Calculated properties

compound, space group, case, functional, B0 [GPa], expt.
cubic ordered YAs0.75P0.25, #221, -, LDA, 90, -
Heusler NbNi2Ga, Fm-3m, -, PBEsol, 205, -
Be2SeS, P-4m2, -, PET-OMAD-S (machine-learned potential), 84, -
zincblende boron arsenide, -, -, LDA, 147, "bulk modulus = 142 GPa (cubic, single crystal)"
cubic magnesium silicide, -, -1.5% uniaxial strain along [001], PBEsol, 59, unstrained Mg2Si (Fm-3m): bulk modulus = 57 GPa
aluminum arsenide, -, +1.5% uniaxial strain along [111], PBEsol, 70, "unstrained AlAs (zincblende, F-43m): bulk modulus = 77 GPa"
rocksalt sodium fluoride, -, -, PBE, 45, "bulk modulus = 48.53 GPa (NaCl structure, 298 K, from single-crystal elastic constants)"
tetragonal LuBi2O4Cl, #123, -, PET-OMAD-S (machine-learned potential), 72, -
trigonal AgCuAl3, #156, -, SevenNet-l3i5 (machine-learned potential), 85, -
rhombohedral sodium indate, #166, +1.2% biaxial strain in the (0001) plane, PBEsol, 92, -
cubic indium(III) nitride, #216, -, PET-OMAD-S (machine-learned potential), 131, "InN (wurtzite, P63mc): bulk modulus = 144 GPa (X-ray diffraction)"
cubic potassium fluoride, #225, -, PBE, 30, bulk modulus = 34.2 GPa (4.2 K)
tetragonal NiCu2Hg, #123, -, PBEsol, 157, -
trigonal ordered In0.5Al0.5N, #156, -, PBEsol, 162, -
hexagonal diamond tin, #194, -, PET-OMAD-S (machine-learned potential), 41, Sn (I41/amd): bulk modulus = 52.9 GPa
tetragonal CuRh, #123, -, PET-OMAD-S (machine-learned potential), 219, -
B2 ScAg, -, -, PBE, 81, -
trigonal GaBPSb, #156, -, PBEsol, 91, -
tetragonal ordered Cd0.5Hg0.5S, #115, -, PET-OMAD-S (machine-learned potential), 59, -
trigonal In2AlN3, #156, -, PBEsol, 152, -
rocksalt potassium hydride, -, -, PBEsol, 15, "bulk modulus = 15.6 GPa (powder, high-pressure X-ray diffraction)"
cubic titania, #225, -, PBEsol, 271, "TiO2 (rutile, P42/mnm): bulk modulus = 222 GPa (isothermal, K' fixed at 4, high-pressure compression)"
hexagonal ordered WGe0.5Si0.5, #187, -, r2SCAN, 221, -
WGeV, I4mm, -, r2SCAN, 221, -